| Compound | Space group | System | Method | Remark | Result | experiment |
|---|---|---|---|---|---|---|
| CdSiSb2 | P4/mmm | - | PBE | - | density of states within about 0.2 eV of the Fermi energy 0.460 states/eV per atom | - |
| PtVHfSe₆ | P3m1 | - | PBE | - | magnetic moment 0.1 μB/atom | - |
| Mn₂ZnO₄ | I4₁/amd | - | PBEsol | not the ground state | mean atomic volume 11 A^3/atom | volume = 10.80 Å³/atom (diffraction) |
| CrVN₂ | Pmm2 | - | PET-OMat-S (machine-learned potential) | - | heat of formation -0.9 eV/atom | - |
| LiAg3Ir2O6 | C2/m | - | PBEsol | - | theoretical VBM–CBM gap 0.0 eV | - |
| white tin (Sn) | - | pressurized to 3 GPa | PBE | - | bulk resistivity × MFP, basal plane 7.678 10⁻¹⁶ Ω m²; ρ_0λ along c 8.834 10⁻¹⁶ Ω m² | - |
| half-Heusler BiNiSc | F-43m | - | LDA | - | mean atomic volume 19 A^3/atom | - |
| Nb₂Hf₃C₅ | R-3m | +2.4% biaxial strain parallel to (0001), zero out-of-plane strain | LDA | - | density of states within about 0.2 eV of the Fermi energy 0.264 states/eV per atom; strain energy E_s 27.57 meV/atom; mean in-plane stress (negative in compression) 15.32 GPa | - |
| WMoO6 | Pmm2 | - | SevenNet-l3i5 (machine-learned potential) | without LO-TO splitting | highest-frequency Γ mode without LO–TO splitting 925 cm-1 | - |
| ScInO₃ | R3m | - | PBEsol | doubtful | density of states within about 0.2 eV of the Fermi energy 0.078 states/eV per atom | - |
| SrAl2HfO6 | P4/mmm | - | PBE0@PBE | - | theoretical lowest direct band-gap energy E_dir 5.379 eV | - |
| CuIn2Al3O8 | Cm | -1% biaxial strain in the (001) plane | MACE-MPA-0 (machine-learned potential) | - | strain energy E_s 1.614 meV/atom; mean in-plane stress (negative in compression) -2.278 GPa | - |
| BaGd2FeSe5 | I4/mcm | - | PBE+U | - | heat of formation -1.8 eV/atom | - |
| SiF₄ | - | 2D form | PET-OMat-S (machine-learned potential) | without LO-TO splitting | highest-frequency Γ mode without LO–TO splitting 1059 cm-1 | - |
| WNbS₂Se₂ | P-6m2 | - | GFN1-xTB (tight binding) | - | frequency of the lowest Γ-point optical mode (negative values denote imaginary frequencies) 14.76 cm-1 | - |
| CdO | P4/nmm | - | PBE+D3(BJ) | - | mean atomic volume 14 A^3/atom | CdO (Fm-3m): volume = 12.95 Å³/atom (diffraction) |
| MgZr2N3Cl | P4/mmm | - | BLYP | - | heat of formation -1.7 eV/atom | - |
| MgCd₆SeTe₆ | Cm | - | PET-OMAD-S (machine-learned potential) | without LO-TO splitting | highest-frequency Γ mode without LO–TO splitting 255 cm-1 | - |
| Ga₄ZnCdO₈ | F-43m | - | PBEsol | - | frequency of the lowest Γ-point optical mode (negative values denote imaginary frequencies) 125.7 cm-1; orientationally averaged electronic relative permittivity ε_r,∞ 4.382; directionally averaged long-wavelength refractive index 2.093; birefringence Δn (n_e − n_o) 0.000 | - |
| InLiCs₂Br₆ | P4/mmm | P4/mmm site ordering, fraction of unlike pairs = 67% | PET-MAD-S 1.6 (machine-learned potential) | - | relative energy E_rel (reference: Fm-3m ordering) 24.76 meV/atom | - |
| SnZrO₄ | - | 2D form | LDA | - | CBM depth below vacuum 5.6 eV | - |
| Ga₄AlPAs₄ | Cm | - | rSCAN | - | direction-averaged hole mass m_h (harmonic mean) 0.151 m_e | - |
| CrAgO₂ | C2/m | - | PBE | - | Γ-point frequency of the computational cell's topmost phonon branch 582.7 cm-1; maximum local spin moment 2.317 Bohr magnetons | - |
| AlB₅Sb₆ | P-62m | - | PBE+D3(BJ) | - | density of states within about 0.4 eV of the Fermi energy 0.131 states/eV per atom | - |